DFT results

Q: What does GGA-PBEsol give for Sr3NiIrO6 (space group R-3c)?
A: The maximum local spin moment is 1.276 μ_B.
Experiment gives it an ordered moment of 1.5 μB (rhombohedral chain structure (K4CdCl6-type), for Ni, 2 K, neutron powder diffraction).

Task: estimate the r²SCAN result for WGeO4 (space group Pnna).
Answer: volume per atom 13.2 Å³ per atom

Q: What does r²SCAN give for W₃Ti₄MoSi₈ (space group No. 6) (-0.8% biaxial strain in the (010) plane)?
A: The lattice parameter a is 5.997 Å, the unit-cell parameter b is 3.955 Å, the c is 9.600 Å, the volumetric mass density is 7.756 g/cm^3, the average nearest-neighbor distance is 2.486 Å and the shortest W nearest-neighbour distance is 2.463 Å.

Task: estimate the PW91 result for rock-salt GaAs (space group No. 225).
Answer: DOS near EF (about ±0.2 eV) 0.547 states/eV per atom and Fermi-surface average of vF 9.555 10⁵ m/s

Q: What does PBE+D3(BJ) give for ZrTiS₂Se₂ (space group No. 6)?
A: The theoretical VBM–CBM gap is 0.00 eV.

Task: estimate the MS2 result for stannite Ag₂CoSnS₄.
Answer: net magnetic moment μ 0.37 Bohr magnetons per atom

Task: estimate the SevenNet-0 (machine-learned potential) result for KCuO (space group P63/mmc) (remark: without LO-TO splitting).
Answer: top zone-centre optical mode 202 cm⁻¹

Task: estimate the GGA-PBEsol result for I-AuBr (+2% biaxial strain in the (110) plane).
Answer: theoretical VBM–CBM gap 1.67 eV

Q: What does MEAM (force field) give for CoCu (space group No. 227)?
A: The K0 is 196 GPa.

Task: estimate the GGA-PBEsol result for Nb₃MoO₈ (space group No. 65).
Answer: net magnetic moment μ 0.10 Bohr magnetons per atom

Q: What does PBE0@PBE give for KMgSb (space group P4/nmm) (on the lattice of KMgBi)?
A: The theoretical VBM–CBM gap is 2.41 eV.

Task: estimate the PET-MAD-S 1.6 (machine-learned potential) result for In₃Ga₅Sb₈ (space group No. 156).
Answer: c44 20.99 GPa, νH 0.261, Vickers hardness (empirical model) 3.896 GPa, speed of sound (longitudinal, polycrystalline) 3.792 km s⁻¹, polycrystalline shear wave velocity 2.157 km s⁻¹ and Debye temperature derived from elastic moduli 226.8 K

Task: estimate the GGA-PBE result for YAlO3 (space group R32) (-3% uniaxial strain along [0001]).
Answer: me* 0.51 m_0

Task: estimate the GGA-PBEsol result for InGaSb₂ (space group No. 156) (+3% shear strain between [11-20] and [1-100]).
Answer: average nearest-neighbor distance 2.693 Å, shortest In nearest-neighbour distance 2.771 Å and maximum first-shell bond length around indium 2.822 Å

Task: estimate the r²SCAN result for a sheet of Sn3GeSe4 (remark: doubtful).
Answer: EA 3.52 eV

Task: estimate the PBE+D3(BJ) result for W4S5Se3 (space group P3m1) (-0.5% biaxial strain in the (0001) plane).
Answer: theoretical VBM–CBM gap 0.74 eV

Task: estimate the GGA-PBE result for KYZr2O6 (space group P4/mmm).
Answer: volume per atom 14.0 Å³ per atom

Task: estimate the PBE+U result for Ca₄CrO₆ (space group No. 15).
Answer: maximum local spin moment 2.050 μ_B

Q: What does LDA give for HfSSe (space group No. 156)?
A: The c33 is 59.24 GPa and the c44 is 18.17 GPa.

Q: What does HSE give for Al₄PAs₃ (space group No. 38) (+1.5% biaxial strain in the (001) plane)?
A: The theoretical direct band gap is 1.985 eV.

Q: What does GGA-PBEsol give for ScVHg (space group No. 107) (remark: not the ground state)?
A: The theoretical VBM–CBM gap is 0.00 eV.

Task: estimate the GGA-PBEsol result for RuCo₂Ni₂Si₁₀ (space group No. 160).
Answer: ΔHf -0.51 eV per atom

Task: estimate the LAK result for TiVC₂ (space group No. 166).
Answer: DOS near EF (about ±0.2 eV) 0.395 states/eV per atom and Fermi-surface average of vF 4.449 10⁵ m/s

Q: What does HSE06@PBE give for an atomically thin sheet of GaSe?
A: The E_vac − E_VBM is 6.29 eV.

Q: What does GFN1-xTB (tight binding) give for NbW2MoSe8 (space group Imm2) (at 1.5 GPa)?
A: The DOS near EF (about ±0.4 eV) is 0.314 states/eV per atom.

Task: estimate the LDA result for Ta₂NbN₃ (space group No. 155).
Answer: volume per atom 10.5 Å³ per atom

Task: estimate the MACE-MPA-0+D3(BJ) (machine-learned potential) result for SnTeO₄ (space group No. 65).
Answer: volume per atom 13.6 Å³ per atom

Q: What does GGA-PBEsol give for TaTiSi₂ (space group No. 47) (remark: without LO-TO splitting)?
A: The top zone-centre optical mode is 399 cm⁻¹.

Task: estimate the LDA result for w-BN (space group No. 186).
Answer: theoretical direct band gap 8.369 eV
When BN (hexagonal (layered), P63/mmc) is measured, the smallest direct gap is 6.42 eV (film, 300 K, photocurrent excitation spectroscopy).

Task: estimate the GGA-PBEsol result for Ga₃As₂Sb (space group No. 156).
Answer: K0 61 GPa

Task: estimate the PBE+D3(BJ)-ATM result for A-La₂O₃.
Answer: theoretical direct band gap 3.966 eV
Experimentally, La2O3 (C-form, Ia-3) has an optical gap of 5.6 eV (film, onset of strong absorption, UV absorption edge).

Q: What does GGA-PBE give for Pb₂ZrTiO₆ (space group No. 87)?
A: The volumetric mass density is 8.021 g/cm^3, the average nearest-neighbor distance is 2.137 Å, the lattice parameter a is 5.727 Å, the c is 8.199 Å and the average nearest-neighbor distance at the 12-coordinate Pb site is 2.882 Å.